Computed values

Co6Sn2B [Fm-3m] / DFT-r2SCAN / average volume per atom: 11.8 Å^3/atom
SrAcAlTiO6 [P4/nmm] / DFT-r2SCAN / average volume per atom: 11.7 Å^3/atom
Cs4Be3As2S2 [Cccm] / HSEsol / average volume per atom: 27.3 Å^3/atom
RhIrO4 [Cmmm] / DFT-r2SCAN / average volume per atom: 10.5 Å^3/atom
HfZr7AgAl2Pb4N4 [Pm] / DFT-r2SCAN / average volume per atom: 19.2 Å^3/atom
BaSc2HfInCO [P4/nmm] / DFT-r2SCAN / average volume per atom: 20.6 Å^3/atom
CsK2 [Fd-3m] / DFT-r2SCAN / average volume per atom: 92.7 Å^3/atom; vs lab value: CsK2 (P63/mmc): volume 87.50 Å³/atom (diffraction)
Ba26MgO27 [Fm-3m] / r2SCAN0 / average volume per atom: 20.6 Å^3/atom
WMoC [P21/c] / DFT-r2SCAN / average volume per atom: 12.4 Å^3/atom
ordered Hf0.5Ti1.5S3 [R-3] / r2SCAN+rVV10 / average volume per atom: 18.2 Å^3/atom
Pt5Ge4 [I4/m] / DFT-PBEsol / average volume per atom: 17.5 Å^3/atom
MgAl2GeAs4 [I-4] / r2SCAN+rVV10 / average volume per atom: 23.5 Å^3/atom
FrUO3F [Imma] / r2SCAN+D4 / average volume per atom: 22.9 Å^3/atom
Zr3P2SeI [R3m] / r2SCAN+D4 / average volume per atom: 22.8 Å^3/atom
VSbO4 [C2/c] / r2SCAN+D4 / average volume per atom: 12.9 Å^3/atom
V10Ge5C6 [P-6m2] / DFT-r2SCAN / average volume per atom: 11.5 Å^3/atom
SrIn2As2 [P63/mmc] / r2SCAN+rVV10 / average volume per atom: 28.1 Å^3/atom
VIr2N [R3m] / DFT-r2SCAN / average volume per atom: 11.5 Å^3/atom
Li4MoO5 [C2/c] / r2SCAN+U / average volume per atom: 10.1 Å^3/atom; vs lab value: Li4MoO5 (P-1): volume 8.91 Å³/atom (diffraction)
MnFeSi2 [P21] / DFT-r2SCAN / average volume per atom: 11.3 Å^3/atom
In12Ga11Si2P23 [P1] / r2SCANh / average volume per atom: 22.7 Å^3/atom
ordered Cs0.5Li0.5Sn [P1] / r2SCAN+rVV10 / average volume per atom: 34.7 Å^3/atom
MoReOsC [P3m1] / DFT-r2SCAN / average volume per atom: 12.4 Å^3/atom
Mn2Co5Ir9 [P-6m2] / DFT-r2SCAN / average volume per atom: 13.2 Å^3/atom
ZrVNi4 [F-43m] / DFT-r2SCAN / average volume per atom: 12.8 Å^3/atom
MgTiON [P4/nmm] / DFT-r2SCAN / average volume per atom: 9.4 Å^3/atom
MgTa2C3 [C2/m] / DFT-r2SCAN / average volume per atom: 11.2 Å^3/atom
Nb20Co3Pt6Al [Pm] / DFT-r2SCAN / average volume per atom: 16.5 Å^3/atom
Cu9Nb8O24 [C2/m] / DFT-r2SCAN / average volume per atom: 13.7 Å^3/atom
defect chalcopyrite HgIn2Se4 / r2SCAN+rVV10 / average volume per atom: 28.6 Å^3/atom; vs lab value: volume 28.00 Å³/atom (diffraction)
half-Heusler LiInSn [F-43m] / DFT-r2SCAN / average volume per atom: 25.3 Å^3/atom; vs lab value: volume 24.80 Å³/atom (diffraction)
CaNiGe3 [I4mm] / DFT-r2SCAN / average volume per atom: 18.1 Å^3/atom